Compound & Symmetry & Case & Method & Remark & Volume [Å³ per atom] & expt. \\
\hline
MnPdGa & P-62m & - & DFT-PBE & - & 15.2 & - \\
Bi₂Au₃Ag₃ & No. 6 & under 1.5 GPa & PET-MAD-S 1.6 (machine-learned potential) & - & 20.4 & - \\
ZrSnMg₂S₂O₄ & No. 87 & - & DFT (LDA) & - & 14.8 & - \\
VNb₂HfC₄ & No. 160 & +0.5% (0001) biaxial strain & DFT-PBE & - & 11.1 & - \\
Pt₂CoFeB₄ & No. 6 & -0.8% (100) biaxial strain & DFT (LDA) & - & 9.0 & - \\
TiZrCaSrO₆ & No. 85 & -2.4% strain applied along the [110] axis & rigid-ion Morse (force field) & - & 12.5 & - \\
HTaO₃ & No. 148 & - & PET-MAD-S 1.6+D3(BJ) (machine-learned potential) & doubtful: it relaxed to a cell whose proportions differ from the given one's by over 8% & 10.3 & - \\
Pb₂Cd₃Se₄Te & No. 8 & - & DFT-PBE & - & 34.6 & - \\
PbCdP₂ & No. 115 & under 2 GPa & DFT-PBEsol & - & 25.6 & - \\
Ni₃CoSiGe₃ & No. 6 & - & DFT (r2SCAN) & - & 12.8 & - \\
PbGeO3 & Pm-3m & +1% uniaxial strain along [001] & SCAN & - & 11.3 & unstrained PbGeO3 (R-3): volume = 17.08 Å³/atom (293 K, diffraction) \\
GeSiC₂ & No. 187 & - & DFT (LDA) & - & 14.4 & - \\
Pb₇Sn & No. 25 & - & DFT-PBE & - & 43.1 & - \\
MnVZr & No. 74 & -0.75% strain applied along the [010] axis & DFT-PBE & - & 15.4 & - \\
WVSSe3 & P3m1 & - & PBE+D3(BJ) & - & 18.9 & - \\
Sn₂CdO₅ & No. 63 & -3% (001) biaxial strain & DFT-PBE & - & 14.2 & - \\
Ca2H3PO6 & P-62m & - & r²SCAN+D3(BJ)-ATM & - & 10.3 & - \\
Hf2VN3 & P2/m & +1.2% biaxial strain in the (001) plane & DFT-PBEsol & - & 10.8 & - \\
face-centered cubic nickel & - & - & DFT (LDA) & - & 10.0 & volume = 10.94 Å³/atom (293 K, diffraction) \\
Mg2TlInH6 & P4/mmm & - & DFT-PBE & - & 13.0 & - \\
scheelite-type hafnium germanate & - & - & DFT-PBE & - & 10.5 & volume = 10.34 Å³/atom (diffraction) \\
TiZrSi₂ & No. 26 & +1% strain applied along the [001] axis & PET-OMat-S (machine-learned potential) & - & 16.5 & - \\
zinc indium telluride & No. 82 & +1.6% (001) biaxial strain & PET-MAD-S 1.6 (machine-learned potential) & - & 34.7 & - \\
WTiO₅ & No. 38 & -1.6% strain applied along the [010] axis & MACE-MPA-0 (machine-learned potential) & - & 13.5 & - \\